DFT results

compound & symmetry & system & theory & result & experiment \\
\hline
Hf4GeC2P & P-6m2 & B substituting for C, 1 in 8 & r2SCAN+SOC & mean density of states in a window of roughly ±0.4 eV centred on E_F 0.292 states/eV per atom & - \\
Ga1 Ge3 Te4 Y8 & R-3m & - & DFT (LDA) & mean density of states in a window of roughly ±0.4 eV centred on E_F 0.453 states/eV per atom & - \\
C1 Mn3 Zn1 & Pm-3m & - & DFT-r2SCAN & mean density of states in a window of roughly ±0.4 eV centred on E_F 0.400 states/eV per atom; spin polarization near the Fermi level -10.71 %; largest atomic spin magnetic moment 3.208 μB & ordered moment = 1.3 μB (powder, for Mn, 295 K, neutron diffraction) \\
Ca3 Ni4 Si4 & I-43m & neutral Si vacancy, periodic cell with 33 atoms & DFT-HSE06 & mean density of states in a window of roughly ±0.4 eV centred on E_F 0.381 states/eV per atom & - \\
B1 Nb1 V1 & I4/mmm & neutral interstitial N, periodic cell with 30 atoms & DFT-r2SCAN & mean density of states in a window of roughly ±0.4 eV centred on E_F 0.371 states/eV per atom & - \\
Ca2 Pt3 Rh1 & R-3m & neutral Pt vacancy, periodic cell with 24 atoms & DFT (LDA) & mean density of states in a window of roughly ±0.4 eV centred on E_F 0.538 states/eV per atom & - \\
Ba3 Bi1 Sn8 & P3m1 & Sn-site Pb (next to 6 Sn), with 12.5% lead & DFT-HSE06 & mean density of states in a window of roughly ±0.4 eV centred on E_F 0.432 states/eV per atom & - \\
Pd5 Sn1 & C2/m & Pd-site In (site 3 of 3), 1 of 30 replaced & DFT-r2SCAN & mean density of states in a window of roughly ±0.4 eV centred on E_F 0.582 states/eV per atom & - \\
TiMo3S2Se6 & Cm & Cl substituting for S (next to 1 Mo and 2 Ti), 1 in 4 & HSE06+D3(BJ) & mean density of states in a window of roughly ±0.4 eV centred on E_F 0.140 states/eV per atom & - \\
Al7 Ni1 & Fm-3m & Al-site Sn (next to 12 Al), 1 of 28 replaced & DFT (LDA) & mean density of states in a window of roughly ±0.4 eV centred on E_F 0.422 states/eV per atom & - \\
Cu4 Pd1 Y5 & P4/mmm & neutral antisite Pd on the Cu sublattice (site 2 of 2), periodic cell with 40 atoms & DFT-PBEsol & mean density of states in a window of roughly ±0.4 eV centred on E_F 0.717 states/eV per atom & - \\
Mo1 Te8 Ti1 W2 & P3m1 & W-site Nb (site 1 of 2), 1 of 6 replaced & BEEF-vdW & mean density of states in a window of roughly ±0.4 eV centred on E_F 0.387 states/eV per atom & - \\
B4 Ir5 Sc2 & Fmmm & neutral B vacancy, periodic cell with 33 atoms & r2SCAN+SOC & mean density of states in a window of roughly ±0.4 eV centred on E_F 0.269 states/eV per atom & - \\
Ga1 In1 Sb2 & C222 & - & WC & mean density of states in a window of roughly ±0.4 eV centred on E_F 0.427 states/eV per atom & - \\
BaCa2Mg & C2/m & Cs substituting for Ba, 1 in 8 & r2SCAN+SOC & mean density of states in a window of roughly ±0.4 eV centred on E_F 1.060 states/eV per atom & - \\
In6 Pd4 Sr1 & I-42m & Pd-site Zn, 1 of 12 replaced & optB88-vdW & mean density of states in a window of roughly ±0.4 eV centred on E_F 0.410 states/eV per atom & - \\